Computed values

Calculations on tetragonal SrPd<sub>2</sub>P<sub>4</sub> [I4/mmm] with r²SCAN-L yield a ΔE<sub>f</sub> of -0.6 eV atom⁻¹.
With r²SCAN+D3(BJ)-ATM, we obtain for monoclinic CsAcSeS [P2/m] an orientationally averaged electronic relative permittivity ε<sub>r</sub>,∞ of 4.322 and a zero-frequency electronic refractive index (directional average) of 2.079.
With r²SCAN-L, we obtain for trigonal Pd<sub>2</sub>AuAgSn [P3m1] a ΔE<sub>f</sub> of -0.2 eV atom⁻¹.
Calculations on B4 magnesium selenide with HSE06 yield a calculated bandgap of 3.7 eV. In experiments on MgSe (zinc blende, F-43m), the band gap is 4.05 eV (300 K).
With PBEsol, we obtain for hexagonal PrAuSn [P6<sub>3</sub>mc] (on the lattice of PrAuGe) a magnetic moment of 0.7 Bohr magnetons per atom.
With WC, we obtain for tetragonal indium monobismuthide [P4/nmm] (+1.5% shear strain between [100] and [001]) a calculated bandgap of 0.0 eV.
Calculations on orthorhombic MgZrTiO<sub>5</sub> [Cmc2<sub>1</sub>] with rigid-ion Morse (force field) yield a bulk modulus B of 161 GPa.
Calculations on YPd [Cmcm] with SCAN+rVV10 yield a density of states within about 0.2 eV of the Fermi energy of 0.654 states/eV per atom and a ⟨v<sub>F</sub>⟩ of 4.854 10⁵ m/s.
With rVV10, we obtain for AlAsSiSe [P3m1] (+2% uniaxial strain along [11-20]) a lowest zone-center optical phonon frequency (negative if imaginary) of 66.38 cm-1.
Calculations on tetragonal La<sub>2</sub>TaNb<sub>3</sub>Ru<sub>6</sub> [I4mm] with BEEF-vdW (remark: doubtful: the cell and its end members may not have kept one structure) yield a mixing enthalpy with respect to P4/mmm LaNb<sub>2</sub>Ru<sub>3</sub> and P4/mmm LaTa<sub>2</sub>Ru<sub>3</sub> of 0.067 meV per atom.
With PET-OMat-S (machine-learned potential), we obtain for LaPdZn2Al [Imm2] a modulus of rigidity (Hill average) of 17.56 GPa, an isotropic Young's modulus in the Voigt–Reuss–Hill (VRH) scheme of 48.91 GPa, a ν<sub>H</sub> of 0.393, a longitudinal sound speed in the polycrystalline material of 3.856 km/s, a polycrystalline transverse sound velocity of 1.622 km/s and a θ<sub>D</sub> from the mean sound velocity of 201.0 K.
With PBEsol, we obtain for orthorhombic Al<sub>2</sub>PSb [Pmc2<sub>1</sub>] a ΔE<sub>f</sub> of -0.3 eV atom⁻¹.
Calculations on tetragonal CdGa<sub>2</sub>GeAs<sub>4</sub> [I-42m] with r2SCAN yield a calculated min. direct gap of 0.449 eV.
With LDA, we obtain for orthorhombic ScTiAu<sub>2</sub> [Pmma] a density of states within about 0.2 eV of the Fermi energy of 1.015 states/eV per atom and a maximum atom-resolved spin moment of 0.000 μB.
Calculations on diamond (carbon) (-1.5% biaxial strain in the (110) plane) with GFN1-xTB (tight binding) yield a mean atomic volume of 5 Å3/atom. When unstrained C (Fd-3m) is measured, the volume is 5.67 Å³/atom (323 K, diffraction).
With vdW-DF3-opt1, we obtain for tetragonal Al<sub>2</sub>Te<sub>5</sub> [I4/m] (on the lattice of In2Te5) a calculated bandgap of 1.4 eV.
With AFQMC, we obtain for tetragonal magnesium boronitride [P4/mmm] a cohesive energy per atom of 4.572 eV atom⁻¹.
With BEEF-vdW, we obtain for BaZnTe2O7 [Ama2] (at 5 GPa) a calculated bandgap of 1.8 eV.
With LDA, we obtain for tetragonal Co<sub>4</sub>Pd<sub>5</sub> [I4/mmm] a density of states within about 0.2 eV of the Fermi energy of 0.799 states/eV per atom, a spin polarization near the Fermi level of -61.12 % and a maximum atom-resolved spin moment of 1.843 μB.
Calculations on trigonal Ti<sub>3</sub>W<sub>3</sub>Al<sub>2</sub>C<sub>4</sub> [P-3m1] with PET-MAD-S 1.6 (machine-learned potential) yield a modulus of rigidity (Hill average) of 126.4 GPa, an isotropic Young's modulus in the Voigt–Reuss–Hill (VRH) scheme of 309.7 GPa, a c<sub>11</sub> of 339.0 GPa, a c<sub>12</sub> of 99.61 GPa, a c<sub>13</sub> of 119.1 GPa and a c<sub>33</sub> of 338.0 GPa.
Calculations on cubic Ca<sub>2</sub>NiPd [Fm-3m] (on the lattice of Ca2PtPd) with HSEsol (remark: doubtful: the cells may be in different spin or electronic states, so their differences needn't come from the stated change; without LO-TO splitting) yield a top zone-centre optical mode of 210 cm-1.
Calculations on Cd3SnSe4 [I-42m] (-2% uniaxial strain along [100]) with MACE-MPA-0 (machine-learned potential) (remark: without LO-TO splitting) yield a top zone-centre optical mode of 153 cm-1.
With r2SCAN, we obtain for monoclinic Sc<sub>4</sub>PAsBi<sub>2</sub> [P2/m] a density of states within about 0.4 eV of the Fermi energy of 0.266 states/eV per atom and a maximum zone-centre vibrational frequency of the computational cell of 280.2 cm-1.
Calculations on monoclinic SnTeS<sub>4</sub> [C2/m] with r²SCAN+D3(BJ) yield a ΔE<sub>f</sub> of -0.3 eV atom⁻¹.